First-principles data

GAM run on CeCo3B2 (P6/mmm), +1% biaxial strain in the (0001) plane finished: theoretical electronic band gap = 0.00 eV; vs experimental value: unstrained CeCo3B2 (P6/mmm): band gap = 0 eV (a metal, no gap)
TPSS run on Cd2Mn2SSe3 (P1) finished: direction-averaged hole mass mh (harmonic mean) = 0.672 m_0, largest on-site spin moment = 4.303 Bohr magnetons
HSE run on Sc2PtCu2 (I4/mmm) finished: formation energy = -0.73 eV per atom
LAK run on TaW3 (Immm), +3% (100) biaxial strain, out-of-plane dimension fixed finished: D(E) averaged from about 0.2 eV below to about 0.2 eV above EF = 0.383 states/eV per atom, Fermi-surface average of vF = 6.763 10⁵ m/s
HISS run on Hf2ZrCo (Cmc2_1), -0.8% uniaxial strain parallel to [100] finished: D(E) averaged from about 0.2 eV below to about 0.2 eV above EF = 0.682 states/eV per atom, E_strain = 0.907 meV per atom, uniaxial stress (+ tensile, − compressive) = -1.921 GPa
HSE run on IrPd (I4_1/amd) finished: formation energy = 0.15 eV per atom
BEEF-vdW run on Mn2FePtNi8 (Cm) (remark: doubtful: it includes the strain energy of another functional's geometry) finished: formation energy = -0.12 eV per atom
GGA-PBEsol run on TlVF6 (R-3), using the TlCrF6 cell parameters finished: Hill shear modulus = 13.50 GPa, VRH-averaged elastic modulus E = 36.62 GPa, elastic stiffness c11 = 72.05 GPa, elastic stiffness c12 = 34.01 GPa, elastic stiffness c13 = 25.59 GPa
HSE run on Ag12Al5Sn (P-62m) finished: D(E) averaged from about 0.4 eV below to about 0.4 eV above EF = 0.265 states/eV per atom
GGA-PBEsol run on ordered Mo0.5W0.5Al5 (P312) finished: elastic stiffness c33 = 290.6 GPa, elastic stiffness c44 = 110.2 GPa, Poisson's ratio (Voigt–Reuss–Hill average) = 0.189, polycrystalline longitudinal sound velocity = 7.276 km/s, transverse sound velocity vt of the polycrystalline aggregate = 4.504 km/s, elastic Debye temperature θD = 597.6 K
vdW-DF-cx run on C6H6Cl6FeO9Ru2 (P-1) finished: total magnetic moment per atom = 0.13 μB per atom
HSE run on B20 CoGe (P213), -1.2% biaxial strain in the (001) plane finished: theoretical electronic band gap = 0.00 eV; vs experimental value: unstrained CoGe (P213): band gap = 0 eV (metallic, no gap)
HSE run on Li10SiP2Se12 (P42mc) finished: theoretical smallest direct gap = 2.575 eV, direction-averaged hole mass mh (harmonic mean) = 2.780 m_0
GGA-PBEsol run on In2Si2O7 (Fd-3m), +5.4% shear, axes [001] and [110] finished: electron band mass = 0.28 m_0
r²SCAN run on Li6PO5Br (F-43m), +1% biaxial strain in the (001) plane finished: V/N = 11.0 Å3/atom
MACE-MPA-0 (machine-learned potential) run on hexagonal PtSn finished: elastic stiffness c44 = 44.07 GPa, Poisson's ratio (Voigt–Reuss–Hill average) = 0.359, polycrystalline longitudinal sound velocity = 3.734 km/s, transverse sound velocity vt of the polycrystalline aggregate = 1.749 km/s, elastic Debye temperature θD = 212.7 K
SCAN run on B2 CoGa, +3.6% uniaxial strain parallel to [001] (remark: doubtful: the average over energy may be far from the value at the Fermi level itself, and can even change the other way) finished: D(E) averaged from about 0.2 eV below to about 0.2 eV above EF = 0.519 states/eV per atom
SevenNet-0+D3(BJ) (machine-learned potential) run on ordered GaAs0.2Sb0.8 (I-4) finished: elastic stiffness c44 = 20.85 GPa, Poisson's ratio (Voigt–Reuss–Hill average) = 0.346, empirically predicted hardness HV = 2.576 GPa, polycrystalline longitudinal sound velocity = 3.622 km/s, transverse sound velocity vt of the polycrystalline aggregate = 1.760 km/s, elastic Debye temperature θD = 195.2 K
r²SCAN run on fct CoPt finished: D(E) averaged from about 0.2 eV below to about 0.2 eV above EF = 0.753 states/eV per atom, Fermi-surface average of vF = 4.519 10⁵ m/s, spin polarization near EF = -60.68 %, largest on-site spin moment = 2.164 Bohr magnetons; vs experimental value: ordered moment = 1.7 μB (for Co, on a powder)
MVS run on WMo2Co (R-3m) finished: D(E) averaged from about 0.2 eV below to about 0.2 eV above EF = 0.812 states/eV per atom, Fermi-surface average of vF = 4.709 10⁵ m/s, spin polarization near EF = -5.44 %, largest on-site spin moment = 1.743 Bohr magnetons
TPSSh run on BaZn2As2 (P-3m1), -2% biaxial strain in the (0001) plane finished: theoretical smallest direct gap = 1.078 eV, median of the energy distribution of optical transitions = 3.957 eV
GAM run on Mg3Cd3S4Se2 (P3m1) finished: theoretical electronic band gap = 1.36 eV
GGA-PBE run on La2NiGa10 (I4/mmm) finished: formation energy = -0.48 eV per atom
GFN1-xTB (tight binding) run on GaB3N4 (Imm2), at 6 GPa finished: V/N = 9.4 Å3/atom
HSEsol run on InB2As3 (P6_3mc) finished: theoretical electronic band gap = 0.00 eV
HSE run on Nb7Ru (I4/mmm) finished: formation energy = -0.18 eV per atom
GGA-PBEsol run on InGaSe2 (P4/mmm) finished: V/N = 22.4 Å3/atom
GGA-PBEsol run on 2H-SrNiO3, (11-20) plane strained biaxially by +0.8% finished: E_strain = 1.087 meV per atom, average in-plane stress (σxx + σyy)/2 (tensile > 0) = 1.840 GPa
LDA run on CS2 (Pbcn) (remark: doubtful) finished: electron band mass = 1.62 m_0
r²SCAN run on Fe8Li3ZnGe4 (I4/mmm) (remark: doubtful: it relaxed to a cell whose proportions differ from the given one's by over 8%) finished: theoretical electronic band gap = 0.00 eV
r2SCAN+rVV10 run on MnI3 (P6_3/mcm), ↑↓↑↓ spin order finished: total magnetic moment per atom = 0.00 μB per atom
GLLB-SC run on Zr2N2O (I4/mmm), (100) plane strained biaxially by +3% (remark: doubtful) finished: direction-averaged hole mass mh (harmonic mean) = 0.683 m_0